Calculated properties

We ran OFR2 on Al4Co3Pt (Im-3m) and found that its V/N is 12.1 A^3/atom.
We ran r2SCAN on Mn2AlB2 MAB phase (Cmmm) (-1.2% biaxial strain in the (100) plane) and found that its net magnetic moment μ is 0.16 μB/atom.
When Al5PAs2Sb2 (I-4m2) is calculated with PBEsol, the compression modulus is 66 GPa.
We ran HSE06 on InGaAlSb3 (Cm) (+3% uniaxial strain along [001]) and found that its lattice constant a is 14.70 Å, its unit cell dimension b is 4.401 Å, its c lattice constant is 6.475 Å, its ρ is 5.095 g/cc, its mean NN distance is 2.699 Å and its smallest first-neighbour distance of antimony is 2.668 Å.
When CuLi8 (I4/mmm) ((100) plane strained biaxially by +1%) is calculated with PET-OMat-S (machine-learned potential), the V/N is 17.7 A^3/atom.
We ran vdW-DF3-opt2 on gamma-Nb4N3 and found that its density of states within about 0.2 eV of the Fermi energy is 0.404 states/eV per atom.
When HgBH5 (C2/c) is calculated with r2SCAN, the formation energy from the elements is 0.19 eV atom⁻¹.
When GaMnIrFe (F-43m) is calculated with HSE12s, the theoretical band gap is 0.00 eV.
We ran PBEsol+D3(BJ) on C4H12CuN2O4 (P21/c) (external pressure of 2 GPa) and found that its net magnetic moment μ is 0.04 μB/atom.
When SrAuBi (P4/nmm) is calculated with TM (remark: doubtful: it includes the strain energy of another functional's geometry), the formation energy from the elements is -0.60 eV atom⁻¹.
When BiIn2Se (R-3m) is calculated with PBEsol, the V/N is 27.1 A^3/atom.
When gray As (R-3m) (+3% uniaxial strain along [11-20]) is calculated with r²SCAN+D3(BJ), the V/N is 21.8 A^3/atom. As measured, unstrained As (R-3m) has a volume of 21.53 Å³/atom (diffraction).